First-principles data

## MgYAu2Zn2 (P-3m1, #164)
HSE12s results
electronic density of states near the Fermi level (within about 0.2 eV): 0.399 states/eV per atom

## Pb3Sn3S4Se2 (P3m1, #156), +2% [0001] uniaxial strain
N12 results
theoretical min. direct gap: 0.354 eV

## AgGaGeSe4 (I-4)
HSE results
wavenumber of the lowest-lying optical phonon at the Brillouin zone centre (negative if imaginary): 49.22 cm-1

## Au2SnSb2 (C2/m, #12)
AM05 results
theoretical energy gap: 0.00 eV

## CaB2TiO6 (R-3c)
MACE-MPA-0 (machine-learned potential) results
volume: 10.9 Å³/atom

## Li4Cl3Br (Pm-3m, #221), (001) plane strained biaxially by +2.4%
HSE06+BSE results
exciton binding energy (lowest direct state): 0.681 eV
photon energy of the first optically allowed exciton resonance: 6.411 eV
589 nm refractive index with excitonic contributions included: 1.886

## Hg2Zn3S2Te3 (Imm2), -2% uniaxial strain along [100]
HSE results
theoretical min. direct gap: 0.577 eV
elastic strain energy: 2.151 meV/atom
uniaxial stress (+ tensile, − compressive): -1.262 GPa

## Pt3Au2 (P-3m1, #164)
r²SCAN results
product of resistivity and electron mean free path along the c direction: 8.551 10⁻¹⁶ Ω m²

## Mg3Cu3In (R-3m, #166), at the lattice parameters of Mg3Rh3In
GGA-PBEsol results
phonon contribution to the basal-plane electrical resistivity at 300 K: 6.575 micro-ohm cm
c-axis ρ_e-ph at 300 K: 9.873 micro-ohm cm
electron-phonon coupling constant λ: 0.352
electron mean free path λ (300 K): 13.32 nm

## Ba2CaCl6 (P-62m, #189)
PET-OMat-S (machine-learned potential) results
wavenumber of the lowest-lying optical phonon at the Brillouin zone centre (negative if imaginary): 58.90 cm-1

## Cu2In4SbAsTe4 (C222, #21)
r²SCAN results
volume: 30.8 Å³/atom

## Cd2Sb2O7 (C2/m, #12)
r²SCAN results
isotropic aggregate V_S: 2.112 km/s
Debye temperature Θ_D from the average sound velocity: 283.7 K

## AlB3SbAs3 (Pm, #6)
PET-OMat-S (machine-learned potential) results
volume: 17.3 Å³/atom

## MnIn2S2Se2 (P1, #1), at the lattice parameters of MnGa2S2Se2
TASK results
net magnetization: 0.71 μ_B/atom

## Ga2NAs (P3m1, #156), (0001) plane strained biaxially by -0.5%
GGA-PBEsol results
phonon contribution to the basal-plane electrical resistivity at 300 K: 32.93 micro-ohm cm
c-axis ρ_e-ph at 300 K: 59.23 micro-ohm cm
electron-phonon coupling constant λ: 0.277
electron mean free path λ (300 K): 12.20 nm

## Pd2AlGa (P4/mmm, #123)
DFT-LDA results
remark: doubtful: it includes the strain energy of another functional's geometry
energy of mixing ΔE_mix (reference states: PdAl and PdGa, both in space group Pm-3m): 6.013 meV/atom

## LuTiN2 (R-3m, #166)
r2SCAN+SOC results
enthalpy of formation: -1.94 eV/atom

## In3GaAsPSb2 (Cm, #8), (001) plane strained biaxially by -1.5%
PET-OMAD-S (machine-learned potential) results
elastic strain energy: 3.281 meV/atom
mean in-plane stress σ_∥ (positive = tensile): -1.226 GPa

## Ta3Au (P4/mmm, #123)
PET-OMAD-S (machine-learned potential) results
Voigt–Reuss–Hill shear modulus: 55.95 GPa
Young's modulus (Voigt–Reuss–Hill average): 153.2 GPa
C11: 236.3 GPa
C12: 202.1 GPa
C13: 154.7 GPa
C33: 264.9 GPa

## orthorhombic Sb2Se3 (Pnma)
r2SCAN+D3(BJ) results
volume: 27.7 Å³/atom
observed: volume = 27.09 Å³/atom (diffraction)

## La2Cu2In (Immm, #71)
PET-OMat-S (machine-learned potential) results
compression modulus: 53 GPa

## Mg2ZnO3 (Immm, #71), at 4 gigapascals
PET-OMat-S (machine-learned potential) results
volume: 9.6 Å³/atom

## Ti5Al2 (C2/m, #12)
optB88-vdW results
remark: doubtful: it includes the strain energy of another functional's geometry
enthalpy of formation: -0.27 eV/atom

## A15 Cr3Si, -3% (111) biaxial strain, out-of-plane dimension fixed
HSE results
wavenumber of the lowest-lying optical phonon at the Brillouin zone centre (negative if imaginary): 239.3 cm-1

## La3HfSc2Ga6 (Cmmm)
HSE results
enthalpy of formation: -0.58 eV/atom

## Mg3Ti2Ru (P4/mmm, #123)
GGA-PBEsol results
C33: 73.13 GPa
C44: 44.64 GPa
free-carrier plasma energy averaged over all directions: 3.245 eV
in-plane Drude plasma frequency: 3.652 eV
unscreened plasma frequency along c: 2.219 eV
mean ρ_0 × λ over crystal directions: 13.53 10⁻¹⁶ Ω m²

## Lu2ScInN4 (P4/mmm, #123)
r²SCAN results
m_e*: 0.10 m₀

## Hf6CO2 (P-31m, #162)
MACE-MPA-0 (machine-learned potential) results
C44: 68.19 GPa
ν_VRH: 0.310
polycrystalline longitudinal elastic wave velocity v_l: 4.561 km/s
isotropic aggregate V_S: 2.392 km/s
Debye temperature Θ_D from the average sound velocity: 318.3 K

## ZrScRh10 (C2/m), -0.75% uniaxial strain along [100]
HSE results
electronic density of states near the Fermi level (within about 0.4 eV): 0.757 states/eV per atom
elastic strain energy: 0.596 meV/atom
uniaxial stress (+ tensile, − compressive): -1.678 GPa

## SnGe4SiN8 (R3m, #160)
GW (G0W0 from r2SCAN) results
theoretical min. direct gap: 2.740 eV

## CaSnS3 (R-3c, #167)
r2SCANh+SOC results
theoretical min. direct gap: 1.215 eV
observed: CaSnS3 (orthorhombic, Pnma): band gap = 1.72 eV (film)

## Na2RuO2Cl4 (I4/mmm)
r2SCAN+D3(BJ) results
remark: doubtful
hole conductivity effective mass (directional harmonic mean): 2.197 m₀